Computed values

Within LAK, Sr2PbSn3O9 (space group P4/mmm) (at 4 GPa) is found to have a hole mass (harmonic mean over directions) of 1.439 m_e. Within DFT-LDA, monoclinic Zr2Se3Te (space group Cm) is found to have a density of states within about 0.2 eV of the Fermi level of 0.150 states/eV per atom. rhombohedral Li8NbO6 (space group R-3) was studied in GGA-PBE, where its volume equals 8.8 Å³ per atom. tetragonal Pb2SeS (space group P-4m2) was studied in HSE, where its calculated band gap equals 0.72 eV. Measurements on PbS0.5Se0.5 (alloy, Fm-3m) find a band gap of 0.33 eV (300 K). MgCdZn3O5 (space group R3m) was studied in GGA-PBEsol (remark: doubtful: it includes the strain energy of another functional's geometry), where its energy of formation equals -1.60 eV per atom. Within PBE+D3, rhombohedral Cd2SeTe (space group R3m) (remark: doubtful: it includes the strain energy of another functional's geometry) is found to have an energy relative to the Pmc21 structure of 4.65 meV/atom. Within GGA-PBE, Cd3HgSe2Te2 (space group P3m1) is found to have a volume of 32.9 Å³ per atom. Within GGA-PBEsol, tetragonal indium bismuthide (space group P4/nmm) is found to have a lattice constant a of 4.888 Å, a lattice constant c of 4.865 Å, a density of 9.252 g/cm³ and a mean distance to the nearest neighbour of 3.120 Å. When it is measured, a = 5 Å (tetragonal PbO (B10) type, X-ray diffraction). Within r²SCAN, orthorhombic VW3 (space group Cmmm) (under biaxial strain of +2.4% in the (010) plane, other dimensions fixed) is found to have a lowest optical phonon at the zone centre (negative if imaginary) of 87.73 cm⁻¹. HfSSe (space group P3m1) (+1.5% shear strain between [0001] and [1-100]) was studied in rev-vdW-DF2, where its energy relative to the unstrained cell equals 0.183 meV/atom and its shear stress equals 0.167 GPa. monoclinic YSc3AlN5 (space group Cm) ((010) biaxial strain, ε = -0.5%) was studied in SCAN, where its volume equals 11.5 Å³ per atom. orthorhombic GeSi2 (space group Imm2) ((001) biaxial strain, ε = +0.8%) was studied in DFT-LDA, where its lowest optical phonon at the zone centre (negative if imaginary) equals 105.1 cm⁻¹.